- iron palladium (FePd) (P63/mmc, hexagonal), biaxially strained by -1% in the (0001) plane: GGA-PBEsol (remark: doubtful) energy relative to the unstrained cell 3.223 meV/atom
- PbSnSe2 (R-3m): GGA-PBEsol volume 27 Å³/atom
- ZrSi3O8 (C2, monoclinic): PET-OMat-S (machine-learned potential) volume 18 Å³/atom
- iron pyrite (FeS2): r²SCAN volume 13 Å³/atom; vs experimental value: volume = 13.25 Å³/atom (diffraction)
- LiBiV4O12 (P-1, triclinic), at 5 gigapascals: r²SCAN volume 11 Å³/atom
- RuNiSnSi (Pmn21), +2.4% biaxial strain in the (100) plane: GGA-PBEsol density of states within about 0.2 eV of the Fermi level 0.488 states/eV per atom
- NaFe11O17 (Cm, monoclinic): PBE+U lattice constant a 10.41 Å, lattice constant b 6.006 Å, lattice constant c 12.46 Å, β of the conventional cell 106.0 °
- TiSn2Se6, 2D form, ε = +3% along the shortest lattice translation, zero transverse strain: HSE calculated smallest direct gap 1.308 eV